Simulation summary

HgPb3STe3 (space group #25); PET-OMat-S (machine-learned potential) (remark: without LO-TO splitting); highest phonon wavenumber at q = 0 (without LO–TO splitting): 212 cm^-1
AlB7As8 (space group #44); PET-OMat-S+D3(BJ) (machine-learned potential) (remark: without LO-TO splitting); highest phonon wavenumber at q = 0 (without LO–TO splitting): 971 cm^-1
Cd4STe3 (space group #6); MACE-MPA-0 (machine-learned potential) (remark: without LO-TO splitting); highest phonon wavenumber at q = 0 (without LO–TO splitting): 219 cm^-1
PtAgCu2 (space group #10); EAM (force field) (remark: without LO-TO splitting); highest phonon wavenumber at q = 0 (without LO–TO splitting): 249 cm^-1
half-Heusler HfNiSi; MACE-MPA-0 (machine-learned potential) (remark: without LO-TO splitting); highest phonon wavenumber at q = 0 (without LO–TO splitting): 295 cm^-1
L10 FePt (space group P4/mmm), +1.5% biaxial strain in the (001) plane; PET-OMat-S (machine-learned potential) (remark: without LO-TO splitting); highest phonon wavenumber at q = 0 (without LO–TO splitting): 241 cm^-1
CaF2-type cobalt disilicide; PET-MAD-S 1.6 (machine-learned potential) (remark: without LO-TO splitting); highest phonon wavenumber at q = 0 (without LO–TO splitting): 306 cm^-1
PbFCl-type lanthanum oxychloride, -1.5% biaxial strain in the (001) plane; GGA-PBE (remark: without LO-TO splitting); highest phonon wavenumber at q = 0 (without LO–TO splitting): 460 cm^-1
Ag2ScAlO4 (space group P-3m1); revPBE (remark: without LO-TO splitting); highest phonon wavenumber at q = 0 (without LO–TO splitting): 677 cm^-1
Mg3Cd2Zn3O8 (space group #156); MACE-MPA-0 (machine-learned potential) (remark: without LO-TO splitting); highest phonon wavenumber at q = 0 (without LO–TO splitting): 562 cm^-1
cubic Na3SbSe4 (space group I-43m); r²SCAN (remark: without LO-TO splitting); highest phonon wavenumber at q = 0 (without LO–TO splitting): 254 cm^-1
wurtzite magnesium oxide (space group #186), +2.4% uniaxial strain along [0001], other dimensions held; GGA-PBEsol (remark: without LO-TO splitting); highest phonon wavenumber at q = 0 (without LO–TO splitting): 512 cm^-1 [lab value: unstrained MgO (rocksalt, Fm-3m): highest zone-centre phonon 396 cm⁻¹ (single crystal, 300 K, infrared spectroscopic ellipsometry)]